Simulation summary

PBE run on NbVO4 [Pmma], -1.5% [010] uniaxial strain finished: lattice constant a = 6.127 Å, lattice constant b = 3.912 Å, lattice constant c = 8.933 Å, density = 3.224 g/cm³, mean distance to the nearest neighbour = 1.885 Å, shortest distance from V to its first shell of neighbours = 1.785 Å
PBEsol run on PtNiCu2Al4 [Pmmm], -1% biaxial strain in the (001) plane finished: lattice constant a = 2.983 Å, lattice constant b = 5.782 Å, lattice constant c = 5.996 Å, density = 7.850 g/cm³, mean distance to the nearest neighbour = 2.540 Å, shortest distance from Al to its first shell of neighbours = 2.517 Å
PBE run on HfTi2PbO6 [R32] finished: lattice constant a = 5.630 Å, lattice constant c = 13.22 Å, density = 7.928 g/cm³, mean distance to the nearest neighbour = 2.035 Å
PBE run on AlGa3P2As2 [Amm2], -2.4% [010] uniaxial strain finished: lattice constant a = 3.978 Å, lattice constant b = 7.759 Å, lattice constant c = 11.36 Å, density = 4.243 g/cm³, mean distance to the nearest neighbour = 2.403 Å, shortest distance from Al to its first shell of neighbours = 2.396 Å
PBEsol run on Ga2CuSiN4 [P-6m2], +2.25% (0001) biaxial strain finished: lattice constant a = 3.261 Å, lattice constant c = 9.203 Å, density = 5.625 g/cm³, mean distance to the nearest neighbour = 1.918 Å, shortest distance from N to its first shell of neighbours = 1.883 Å, longest distance from N to its first shell of neighbours = 1.971 Å
PBEsol run on AuCuSn2 [P-3m1] finished: lattice constant a = 4.231 Å, lattice constant c = 5.234 Å, density = 10.19 g/cm³, mean distance to the nearest neighbour = 2.667 Å, shortest distance from Sn to its first shell of neighbours = 2.718 Å, longest distance from Sn to its first shell of neighbours = 2.828 Å [experiment: a = 4.26, c = 5.269 Å (single crystal, X-ray diffraction)]
PBEsol run on TiCrN2 [R-3m], at 4.5 GPa finished: lattice constant a = 2.966 Å, lattice constant c = 13.74 Å, density = 6.086 g/cm³, mean distance to the nearest neighbour = 2.050 Å, shortest distance from N to its first shell of neighbours = 2.039 Å, longest distance from N to its first shell of neighbours = 2.081 Å
PBEsol run on SiGe [P3m1], +1.2% [11-20] uniaxial strain finished: lattice constant a = 3.925 Å, lattice constant c = 12.84 Å, density = 3.877 g/cm³, mean distance to the nearest neighbour = 2.386 Å, shortest distance from Ge to its first shell of neighbours = 2.403 Å, longest distance from Ge to its first shell of neighbours = 2.471 Å